Calculated properties

formula; symmetry; functional; volume [Å³ per atom]; measured
La2Ag4Al5; Immm; r2SCAN meta-GGA; 21.2; -
InCo3Ti2; P-3m1, #164; r2SCAN meta-GGA; 13.7; -
LiB2N2H11; P21/c, #14; r²SCAN+rVV10; 7.5; -
Sc2RhSn; P4/mmm; r2SCAN meta-GGA; 19.6; -
BiBa6As2Cl3; C2/m, #12; r²SCAN+rVV10; 37.3; -
RuCo8Se8; Fm-3m, #225; r2SCAN meta-GGA; 16.7; -
Pu2ThCs3Se6; C2/m, #12; r²SCAN+rVV10; 34.2; -
KNa2CuF6; P21/c; r2SCAN meta-GGA; 13.7; -
SnTl2Eu; Cmcm, #63; r2SCAN meta-GGA; 28.4; -
La2Ir3AuSb4; P-4m2; r2SCAN meta-GGA; 22.6; -
Bi2AgS3F; P21/m, #11; r2SCAN meta-GGA; 21.8; -
NpRb3Sb3Se8; R-3m, #166; r²SCAN+rVV10; 32.3; -
GaIrRuMn; F-43m, #216; r2SCAN meta-GGA; 13.5; -
Sc8NSe3S3; R-3m; r2SCAN meta-GGA; 19.2; -
HfAg4Se4; I-42m, #121; r²SCAN+rVV10; 25.4; -
MoBiO4Cl; C2/m, #12; r2SCAN meta-GGA; 18.8; -
Am3Mn4LaO12; Pm, #6; r²SCAN+U; 12.1; -
Zn4PtNi2; I4/mmm, #139; r2SCAN meta-GGA; 13.9; -
Re2OCl8; C2/m, #12; r²SCAN+rVV10; 25.1; -
TiZnCsOF5; Imma, #74; r2SCAN meta-GGA; 15.4; -
Pd9FeTa2; P4/mmm, #123; r2SCAN meta-GGA; 15.0; -
Ga2Zn3Se6; R3, #146; r2SCAN meta-GGA; 23.9; -
La2Ni3CuSi4; P-4m2; r2SCAN meta-GGA; 16.3; -
C6H10Br2Cl2CuN8; P21/c, #14; r²SCAN+rVV10; 11.5; volume 11.96 Å³/atom (293 K, diffraction)
Fe3UB2; P6/mmm, #191; r2SCAN meta-GGA; 10.9; volume 11.04 Å³/atom (diffraction)
TbTe; Fm-3m, #225; r²SCAN+rVV10; 28.9; volume 28.89 Å³/atom (diffraction)
InZn3Au4Sr2; P-4m2, #115; r2SCAN meta-GGA; 22.2; -
Sr2Pt4Ga3Sb; P-4m2; r2SCAN meta-GGA; 20.6; -
Sn4ZnMo; I4/mcm, #140; r2SCAN meta-GGA; 22.1; -
RuPbF6; P-1, #2; r2SCAN meta-GGA; 15.5; -
Tl6Br5F; C2/m; r²SCAN+rVV10; 32.1; -
Bi5Au2Sr4; P2/m, #10; r²SCAN+rVV10; 31.1; -